Computed values

DFT (r2SCAN) run on orthorhombic MnSr2N3 in #63 finished: compression modulus = 97 GPa
DFT (r2SCAN) run on ScF3 in P2221 finished: volume per atom = 12.3 Å3/atom [expt.: ScF3 (Pm-3m): volume = 16.15 Å³/atom (300 K, diffraction)]
DFT (r2SCAN) run on monoclinic NiTi2Ge2 in #12 (remark: the magnetic order is undecided) finished: magnetic moment per atom = 0.03 Bohr magnetons per atom
r2SCAN+U run on LiCo(CO3)2 in R-3 finished: formation enthalpy = -1.61 eV per atom
DFT (r2SCAN) run on monoclinic PdLa2SiO6 in #12 finished: calculated Eg^dir = 1.58 eV
r2SCAN+rVV10 run on ZnBe2Se3 in Cmc21 finished: magnetic moment per atom = 0.00 Bohr magnetons per atom
DFT (r2SCAN) run on orthorhombic SnZnN2 in #26 finished: volume per atom = 13.4 Å3/atom
DFT (r2SCAN) run on orthorhombic MoV2Sr3Ge3 in #51 finished: maximum atomic magnetic moment μ_max = 0.78 Bohr magnetons, magnetization = 0.00 T, absolute value of the spin polarization at EF = 0.00 %
r2SCAN with spin-orbit coupling, self-consistent run on rhombohedral RhFe3O6 in #146 finished: magnetic anisotropy energy density K calculated self-consistently with r²SCAN = 0.68 MJ/m³, magnetocrystalline anisotropy energy (MAE) per magnetic atom from self-consistent r²SCAN calculations = 0.146 meV
r2SCAN+U+rVV10 run on orthorhombic MoBr3 in #70 finished: decomposition energy (negative if stable) = -299 meV per atom
r2SCAN+rVV10 run on Tl3Co(OH)12 in R-3 finished: compression modulus = 81 GPa
DFT (r2SCAN) run on Ni2Au in P6/mmm (remark: the magnetic order is undecided) finished: maximum atomic magnetic moment μ_max = 0.75 Bohr magnetons, magnetization = 0.00 T, absolute value of the spin polarization at EF = 0.00 %, magnetic energy difference ΔE = E_other − EFM (lowest-energy other order) = -1 meV per magnetic atom